Computed values

compound; space group; system; theory; remark; result; observed
SnCuSbSe3; P21/m, No. 11; (010) slab, thickness t = 6.0 Å; HSE06; -; CBM depth below vacuum 4.04 eV; -
indium aluminum antimonide (In2AlSb3); Pmmn, No. 59; (100) slab, thickness t = 10.0 Å; SOGGA; -; specific surface energy 0.47 J/m²; -
fergusonite NbYO4; -; Ga substitutional on Nb, substituted fraction x = 1/4; r2SCAN; -; substitutional energy 7.98 eV; -
intermetallic Pd8InAl2; C2/m, No. 12; (100) slab, thickness t = 6.4 Å; r2SCAN+D3(BJ); -; density of electronic states g(E) within roughly 0.2 eV on either side of the Fermi level 0.448 states/eV per atom; -
intermetallic Sc5Ni4Zn; P4/mmm, No. 123; -; PBEsol; -; min. optical phonon freq. at Γ (imag. as negative) 61.86 1/cm; -
TlRbC2O6; R-3, No. 148; neutral Tl interstitial, 30-atom supercell, elemental reference states; HSE06; -; formation enthalpy 1.50 eV; -
barium manganese fluoride (BaMnF4); Cmc21, No. 36; -; HSE06; not the ground state; "a-axis length 4.230 Å; b-axis lattice constant 15.30 Å; length of lattice vector c 6.019 Å"; a = 4.237, b = 15.17, c = 6.021 Å (296 K, diffraction, on the paper's own axes)
intermetallic Nb5V; C2/m, No. 12; (010) slab, thickness t = 6.8 Å; PBEsol; -; "average nearest-neighbor distance 2.707 Å; separation of the film's two opposite outermost atomic planes 4.436 Å; minimum distance between any two atoms 2.669 Å"; -
half-Heusler IrTaGe; -; (110) slab, thickness t = 12.6 Å; r2SCAN; -; WF 4.48 eV; -
intermetallic Ru4FeGa5; P4/mmm, No. 123; (110) slab, thickness t = 4.2 Å; HSEsol; -; theoretical electronic band gap 0.00 eV; -
cobalt nickel platinum boride (Co2NiPtB4); Cm, No. 8; -; SG4; doubtful: the cell and its end members may not have kept one structure; alloy formation enthalpy from the C2/m parent compounds CoNiB2 and CoPtB2 10.48 meV atom⁻¹; -
CuAsSe2; Pnma, No. 62; -; r2SCAN+rVV10; -; E_f -0.14 eV atom⁻¹; CuAsSe2 (phase not stated): formation enthalpy = -73.8 kJ/mol, or -0.191 eV/atom (298 K, EMF)
Ga3NPAs; Imm2, No. 44; (100) slab, thickness t = 3.7 Å; PBEsol; -; CBM depth below vacuum 4.27 eV; -
calcium lanthanum titanium oxide (Ca3LaTi4O12); Pm, No. 6; S substitutional on O (site 4 of 8), substituted fraction x = 1/24; LDA; -; density of electronic states g(E) within roughly 0.4 eV on either side of the Fermi level 0.230 states/eV per atom; -
ordered VW0.5Mo0.5Si4; P2/m, No. 10; Bi substitutional on Si (next to 1 Mo, 5 Si, 2 V and 2 W), substituted fraction x = 1/16; HSE12s+SOC; -; density of electronic states g(E) within roughly 0.4 eV on either side of the Fermi level 0.258 states/eV per atom; -
ordered Cd0.25Hg0.75S0.25Te0.75; Amm2, No. 38; Sb substitutional on S, substituted fraction x = 1/4; SOGGA11; -; substitutional energy 1.45 eV; -
ordered MoReS2.5Se1.5; Pm, No. 6; -; vdW-DF2; doubtful: it includes the strain energy of another functional's geometry; E_f -0.43 eV atom⁻¹; -
WSSe; Pnnm, No. 58; 2D form, 2 monolayers; LDA; -; theoretical electronic band gap 1.35 eV; WSSe (P3m1): optical gap = 1.9 eV (film, 1 layer, 0 K, photoluminescence)
radium tin fluoride (RaSnF6); R-3, No. 148; (11-20) slab, thickness t = 7.6 Å; PBEsol; -; CBM depth below vacuum 3.90 eV; -
manganese rhodium selenide (Mn3Rh2Se8); C2/m, No. 12; -; PBEsol; not the ground state; "density of electronic states g(E) within roughly 0.4 eV on either side of the Fermi level 0.483 states/eV per atom; spin polarization near the Fermi level -12.94 %; largest local spin magnetic moment μ_spin 4.111 μB"; -
intermetallic TiAl6; C2/m, No. 12; (100) slab, thickness t = 9.5 Å; PBEsol; -; density of electronic states g(E) within roughly 0.2 eV on either side of the Fermi level 0.594 states/eV per atom; -
SnPb4SeTe4; R-3m, No. 166; -; SOGGA; -; theoretical minimum vertical band gap 0.434 eV; -
intermetallic CrRh7; Fm-3m, No. 225; neutral Cr vacancy, supercell of 32 atoms; PBEsol; doubtful; total spin magnetic moment of the cell 4.179 μB; -
ordered Sn0.25Ge0.75S0.5Te0.5; Pm, No. 6; Pb substitutional on Ge (next to 1 S), substituted fraction x = 1/12; HSE06; doubtful: it includes the strain energy of another functional's geometry; substitutional energy -0.65 eV; -